{"formula": "orthorhombic LiBa2Mn3O6", "sg": "Fmmm", "xc": "PBE+U", "calculated band gap on the k-point mesh, which may exceed the true gap (0 if below 0.1 eV) [eV]": 0.16}
{"formula": "tetragonal ordered In0.5Al0.5P", "sg": "P-4m2", "case": "(001) plane strained biaxially by +1%", "xc": "rVV10", "cell volume per atom [Å³ per atom]": 24}
{"formula": "monoclinic SnSSe", "sg": "P2/m", "case": "+1% uniaxial deformation along [001]", "xc": "PBE+D3", "lowest ω_opt(Γ) (< 0 if imaginary) [1/cm]": 64.83}
{"formula": "monoclinic zirconium(IV) sulfide (ZrS2)", "sg": "P21/c", "case": "(010) plane strained biaxially by +1.6%", "xc": "PBE0@PBE", "calculated minimum direct band gap [eV]": 2.635}
{"formula": "SrCaTiO4", "sg": "I4mm", "case": "-2% biaxial strain in the (001) plane", "xc": "DFT (PBE)", "directionally averaged hole effective mass (harmonic mean) [m₀]": 1.480, "ΔE vs. the undeformed cell [meV atom⁻¹]": 9.147, "average in-plane stress (σxx + σyy)/2 (tensile > 0) [GPa]": -5.672}
{"formula": "monoclinic Hf2ZrSe5Te", "sg": "Cm", "case": "(100) plane strained biaxially by -3%", "xc": "PBE+D3(BJ)", "remark": "doubtful", "density of states N(E) averaged over approximately EF ± 0.2 eV [states/eV per atom]": 0.166}
{"formula": "trigonal strontium cerate (SrCeO3)", "sg": "P3m1", "case": "(0001) plane strained biaxially by -3%, remaining dimensions unchanged", "xc": "DFT (PBEsol)", "remark": "doubtful", "conduction-band effective mass [m₀]": 8.72}
{"formula": "Lu2HgS4", "sg": "Fd-3m", "xc": "MACE-MPA-0 (machine-learned potential)", "cell volume per atom [Å³ per atom]": 25}
{"formula": "rhombohedral In2RuFeO6", "sg": "R3", "xc": "DFT (PBEsol)", "maximum atom-resolved spin moment [μB]": 3.618}
{"formula": "monoclinic CoPtNi2Si4", "sg": "Pm", "case": "+1.6% uniaxial deformation along [100]", "xc": "GFN1-xTB (tight binding)", "remark": "doubtful: it relaxed to a cell whose proportions differ from the given one's by over 8%", "ΔE vs. the undeformed cell [meV atom⁻¹]": 1.087, "uniaxial stress σ (positive in tension) [GPa]": 1.814}
{"formula": "monoclinic CoPd3GeSi3", "sg": "Pm", "case": "pressurized to 2 GPa", "xc": "DFT (PBE)", "distance from Co to its farthest first-shell neighbor [Å]": 2.466, "(V − V0)/V0 [%]": -1.266}
{"formula": "tetragonal TlNaBa2I6", "sg": "P4/mmm", "xc": "DFT (PBE)", "directionally averaged hole effective mass (harmonic mean) [m₀]": 1.790}
{"formula": "L10 AuCu", "xc": "PET-OMat-S (machine-learned potential)", "cell volume per atom [Å³ per atom]": 15, "expt.": "volume 14.39 Å³/atom (diffraction)"}
{"formula": "monoclinic Au4PO4Br", "sg": "C2/m", "xc": "DFT (PBEsol)", "cell volume per atom [Å³ per atom]": 16}
{"formula": "tetragonal Ba3Y2O5F2", "sg": "I4/mmm", "xc": "LAK", "cell volume per atom [Å³ per atom]": 19}
{"formula": "trigonal ZrMoN2", "sg": "P3m1", "xc": "PET-OMAD-S (machine-learned potential)", "remark": "without LO-TO splitting", "highest Γ-point phonon frequency [1/cm]": 733}
{"formula": "hexagonal Y2InGaO6", "sg": "P-6m2", "case": "shear strain of +2.4% between the [11-20] and [0001] directions", "xc": "DFT-LDA", "directionally averaged hole effective mass (harmonic mean) [m₀]": 1.191}
{"formula": "rhombohedral GaLuO3", "sg": "R3c", "xc": "LDA (VWN)", "conduction-band effective mass [m₀]": 0.36}
{"formula": "AlIn3P4", "sg": "P-43m", "xc": "LDA (VWN)", "calculated bandgap energy [eV]": 1.2, "expt.": "AlIn3P4 (alloy, P63mc): band gap 2.05 eV (nanostructure, 300 K, cathodoluminescence)"}
{"formula": "orthorhombic HfWTi2O8", "sg": "Imm2", "xc": "SevenNet-l3i5 (machine-learned potential)", "lowest ω_opt(Γ) (< 0 if imaginary) [1/cm]": -89.47}
{"formula": "monoclinic ordered MoS1.25Se0.75", "sg": "Pm", "case": "Pm-ordered, unlike-pair fraction 35%", "xc": "GFN1-xTB (tight binding)", "remark": "doubtful: it relaxed to a cell whose proportions differ from the given one's by over 8%", "cell volume per atom [Å³ per atom]": 19}
{"formula": "ScGaN2", "sg": "P4/mmm", "case": "-2.4% uniaxial strain along [100], other dimensions held", "xc": "PET-OMAD-S (machine-learned potential)", "ΔE vs. the undeformed cell [meV atom⁻¹]": 9.013, "uniaxial stress σ (positive in tension) [GPa]": -11.78}
{"formula": "rhombohedral cadmium sulphide (CdS)", "sg": "R-3m", "case": "same cell size and shape as MnS", "xc": "MACE-MPA-0 (machine-learned potential)", "bulk elastic modulus [GPa]": 186, "expt.": "unstrained CdS (hexagonal, P63mc): bulk modulus 61.4 GPa (single crystal, 293 K, Reuss value from single-crystal elastic constants)"}
{"formula": "tetragonal GeSb2Se2Te2", "sg": "I-4m2", "xc": "PET-OMat-S (machine-learned potential)", "lowest ω_opt(Γ) (< 0 if imaginary) [1/cm]": -110.8}
{"formula": "wurtzite InSb", "sg": "P63mc", "case": "started as wurtzite", "xc": "DFT (r2SCAN)", "cell volume per atom [Å³ per atom]": 35, "expt.": "InSb (F-43m): volume 34.12 Å³/atom (diffraction)"}
{"formula": "tetragonal SrMnPbBi", "sg": "I4/mmm", "xc": "MACE-MPA-0 (machine-learned potential)", "remark": "not the ground state", "lowest ω_opt(Γ) (< 0 if imaginary) [1/cm]": 19.36}
{"formula": "tin monoselenide (SnSe)", "case": "two-dimensional crystal, same cell size and shape as GeSe", "xc": "PET-OMat-S (machine-learned potential)", "remark": "without LO-TO splitting", "highest Γ-point phonon frequency [1/cm]": 180}
{"formula": "WReS4", "sg": "P-6m2", "xc": "rev-vdW-DF2", "formation energy per atom [eV/atom]": -0.7}
{"formula": "orthorhombic Ta3Ge4Si2", "sg": "C222", "case": "-1% uniaxial deformation along [001]", "xc": "DFT (PBEsol)", "cell volume per atom [Å³ per atom]": 15}
{"formula": "YIn2Ga9N12", "sg": "P1", "xc": "DFT (PBE)", "remark": "doubtful", "directionally averaged hole effective mass (harmonic mean) [m₀]": 0.415}
{"formula": "L12 CuPt3", "sg": "Pm-3m", "case": "shear strain of +3.6% between the [110] and [001] directions", "xc": "MS2", "calculated bandgap energy [eV]": 0.0}
{"formula": "boron nitride (BN)", "case": "two-dimensional crystal, +2.4% equibiaxial in-plane strain", "xc": "DFT (PBE)", "E_vac − E_VBM [eV]": 5.9}